## TiZrSnS6 (R-3, No. 148), R-3-ordered, unlike-pair fraction 100%
HSE results
calculated energy gap: 1.1 eV

## MgCdZnSe3 (Imm2, No. 44)
r²SCAN results
calculated energy gap: 1.9 eV

## Sr2MnZnO2SeS (P3m1, No. 156)
HSE results
calculated energy gap: 2.1 eV

## CoCu2Al3 (P-3m1, No. 164), lattice fixed to that of PtCu2Al3
HSE results
calculated energy gap: 0.0 eV

## PbBeZn2Te4 (P3m1, No. 156)
HSE results
calculated energy gap: 0.9 eV

## Cd3Mg3SSe5 (P3m1)
vdW-DF-cx results
calculated energy gap: 1.3 eV

## Sc4NiPt3Cu4Sn4 (P-43m)
r²SCAN results
calculated energy gap: 0.0 eV

## BaTiRuO6 (P-31c, No. 163)
HSE results
calculated energy gap: 0.0 eV

## Zr4Ir2Co (R-3m, No. 166), pressurized to 8 GPa
PBEsol+DMFT results
calculated energy gap: 0.0 eV

## Cu3BiSe4 (I-42m, No. 121)
GGA-PBEsol results
calculated energy gap: 0.0 eV

## MnGe2 (I4/mmm, No. 139)
WC results
calculated energy gap: 0.0 eV

## Pt5PbP (P4/mmm, No. 123), under biaxial strain of +2.4% in the (110) plane, other dimensions fixed
HSEsol+SOC results
calculated energy gap: 0.0 eV

## SrNiPdSi (P63mc)
SOGGA results
calculated energy gap: 0.0 eV

## Ag2HfSe3 (C2/m, No. 12), pressurized to 3 GPa
GGA-PBEsol results
calculated energy gap: 0.5 eV

## Zr2S2SeTe (P21/m, No. 11)
optB88-vdW results
calculated energy gap: 0.0 eV

## Rb2Cu2TiS4 (P42/mcm, No. 132), +0.5% (001) biaxial strain
GGA-PBEsol results
calculated energy gap: 1.6 eV
experiment: unstrained Rb2Cu2TiS4 (P42/mcm): band gap 2.19 eV (optical absorption)

## In3AlAs2Sb2 (P-4m2), +3.6% uniaxial strain along [100], other dimensions held
vdW-DF-cx results
calculated energy gap: 0.0 eV

## MnCoZn2 (I4/mmm)
mBEEF results
calculated energy gap: 0.0 eV

## KScRu2O6 (P4/mmm, No. 123), pressurized to 3 GPa
vdW-DF-cx results
calculated energy gap: 0.0 eV

## InGaSb2 (P4/mmm), +3% uniaxial strain along [110], other dimensions held
LDA (VWN) results
calculated energy gap: 0.0 eV
experiment: unstrained Ga0.5In0.5Sb (alloy, F-43m): band gap 0.34 eV

## Sn4C3O (Cmmm)
TPSS results
calculated energy gap: 0.0 eV

## ZrMo2SiC4 (P3m1, No. 156), +1% (11-20) biaxial strain
r²SCAN results
calculated energy gap: 0.0 eV

## Sn5Se3Te2 (C2/m, No. 12), pressurized to 1.5 GPa
GGA-PBEsol results
calculated energy gap: 0.0 eV

## SnGe2Si3N8 (Pm, No. 6)
HSE06@PBE results
calculated energy gap: 4.0 eV

## Ta2NiSi3 (Fmmm, No. 69)
vdW-DF2 results
calculated energy gap: 0.0 eV

## Na2SnCl4I2 (I4/mmm, No. 139)
HSE results
calculated energy gap: 2.8 eV

## Ga4AlAs2Sb3 (Imm2), +2% biaxial strain in the (100) plane
DFT-LDA results
calculated energy gap: 0.0 eV

## Ti6PdSn (R-3)
GGA-PBEsol results
calculated energy gap: 0.0 eV

## Tl2NaLaF6 (I4/m, No. 87)
DD-PBE0 results
calculated energy gap: 6.5 eV

## Fe5Ni6Al (Immm), +0.75% uniaxial strain along [001]
PBEsol+DMFT results
calculated energy gap: 0.0 eV

## Hg4Zn2S3Te3 (P3m1, No. 156)
B3LYP results
calculated energy gap: 0.6 eV

## Ir2Si (I4/mmm), on the lattice of Pt2Si
HSEsol results
calculated energy gap: 0.0 eV